* Ta$_{2}$CrRu in No. 225, neutral $\mathrm{Va_{Cr}}$, periodic cell with 32 atoms: LDA electronic DOS in a window of about ±0.4 eV centered on the Fermi energy 0.437 states/eV per atom
* Li$_{2}$CeN$_{2}$ in No. 164, (10$\bar{1}$1) face, t$_{film}$ = 10.7 Å: r2SCAN VBM depth below vacuum 3.31 eV
* Mo5B2P in Fmmm, C substituting for B, 1 in 8: r2SCAN+D3(BJ) electronic DOS in a window of about ±0.4 eV centered on the Fermi energy 0.613 states/eV per atom
* Cu$_{2}$SnBr$_{6}$ in No. 148, two-dimensional (2D) nanosheet, layer number N = 1: PET-OMAD-S+D3(BJ) (machine-learned potential) formation energy from the elements -0.57 eV per atom
* HfCo$_{4}$As$_{2}$ in No. 136: PET-OMat-S (machine-learned potential) shear modulus (VRH average) 74.71 GPa, Young's modulus E in the Hill approximation 196.4 GPa, C$_{11}$ 234.9 GPa, C$_{12}$ 152.2 GPa, C$_{13}$ 130.5 GPa, C$_{33}$ 294.4 GPa
* alpha-Na$_{2}$UO$_{4}$: LDA+SOC atomic volume 13.1 Å3/atom; vs experiment: Na2UO4 (Pccn): volume 14.49 Å³/atom (diffraction)
* La$_{12}$In$_{3}$Ga in No. 123, $\mathrm{Zr_{La}}$ (site 3 of 5), 1 of 24 replaced: PET-OMat-S (machine-learned potential) ΔE$_{sub}$ 0.50 eV
* WMo$_{3}$S$_{4}$Se$_{4}$ in No. 25, neutral $\mathrm{Mo_{Se}}$ (next to 3 Mo), periodic cell with 24 atoms: r2SCAN+rVV10 mean outward relaxation of the nearest neighbours around the defect -0.057 Å, largest host-atom relaxation distance 0.131 Å
* BaAg$_{2}$Sn$_{2}$ in No. 139: PBEsol formation energy from the elements -0.45 eV per atom
* ScCu$_{3}$Ga$_{2}$ in No. 194, (10$\bar{1}$0) face, t$_{film}$ = 10.7 Å: MACE-MPA-0 (machine-learned potential) γ$_{surf}$ 1.27 J/m^2
* Ra$_{2}$TeH$_{2}$ in No. 139, (101) face, t$_{film}$ = 8.5 Å: HSE06 extent of the slab's atomic coordinates along the surface normal 6.878 Å, shortest nearest-neighbor distance 2.575 Å
* Pb2SeTe in I41/amd: PBEsol theoretical band-gap energy 0.27 eV; vs experiment: PbSe0.5Te0.5 (alloy, Fm-3m): band gap 0.3 eV (300 K, optical gap)
* Fe$_{3}$C in No. 182: PBEsol electronic DOS in a window of about ±0.4 eV centered on the Fermi energy 0.833 states/eV per atom, spin polarization near the Fermi level -26.95 %, max. atomic spin moment m$_{s}$ 1.783 μ_B
* SrIn$_{6}$Ga$_{2}$ in No. 123, $\mathrm{Ge_{Ga}}$, 1 of 8 replaced: r2SCAN ΔE$_{sub}$ 0.14 eV
* Ta$_{2}$W$_{3}$Mo$_{2}$, thin film exposing the (10$\bar{1}$1) face, slab thickness of about 11 Å, surface indexed in the ordered cell: r2SCAN electronic DOS in a window of about ±0.2 eV centered on the Fermi energy 0.667 states/eV per atom
* Fe$_{4}$Rh$_{5}$Cu in No. 123: PBEsol incompressibility 218 GPa